Computed values

We ran DFT-PBEsol on ZnBeSe2 (R3m) (remark: doubtful: it relaxed to a cell whose proportions differ from the given one's by over 8%) and found that its computed VBM–CBM gap is 2.24 eV.

We ran DFT (LDA) on ZnAlSbTe (R3m) (-1% uniaxial strain along [1-100]) and found that its computed VBM–CBM gap is 0.92 eV.

As measured, ZrS2 (1T octahedral layered, P-3m1) has a band gap of 1.68 eV. When zirconium disulfide (Fd-3m) is calculated with DFT-HSE06, the computed VBM–CBM gap is 1.25 eV.

We ran GW (G₀W₀@r2SCAN) on Zn3CdS2Se2 (Amm2) (at the lattice parameters of MgZn3S2Se2) and found that its computed VBM–CBM gap is 2.49 eV.

We ran DFT-HSE06 on Pb3S2Se (Immm) and found that its computed VBM–CBM gap is 0.85 eV.

We ran optPBE-vdW on W2SeSTe2 (Pm) and found that its computed VBM–CBM gap is 0.57 eV.

We ran DFT-HSE06 on lithium arsenide (P6_3/mmc) and found that its computed VBM–CBM gap is 1.17 eV.

We ran DFT-r2SCAN on Mg3ZnO4 (Pm-3m) (-3% uniaxial strain along [111]) and found that its computed VBM–CBM gap is 3.13 eV.

We ran DFT-PBEsol on Cd3Hg3S4Se2 (P3m1) and found that its computed VBM–CBM gap is 0.00 eV.

Experimentally, Si3N4 (Fd-3m) has a band gap of 4.8 eV (cubic spinel, powder, soft X-ray absorption and emission spectroscopy). When γ-silicon nitride (Fd-3m) is calculated with LAK, the computed VBM–CBM gap is 4.42 eV.

We ran HISS on BeLi2SiTe4 (I-4) and found that its computed VBM–CBM gap is 2.51 eV.

We ran v2-sregTM on BiNaSe2 (R-3m) and found that its computed VBM–CBM gap is 1.39 eV.

We ran DFT-PBEsol on Al3GaAs3Sb (R3m) and found that its computed VBM–CBM gap is 0.55 eV.

We ran DFT (LDA) on Pd2Zr3Hf (P4mm) and found that its computed VBM–CBM gap is 0.00 eV.

When TiZrS4 (P2/m) is calculated with HSE12s, the computed VBM–CBM gap is 1.05 eV.

When BaTeSe2 (P4mm) is calculated with DFT (LDA), the computed VBM–CBM gap is 0.00 eV.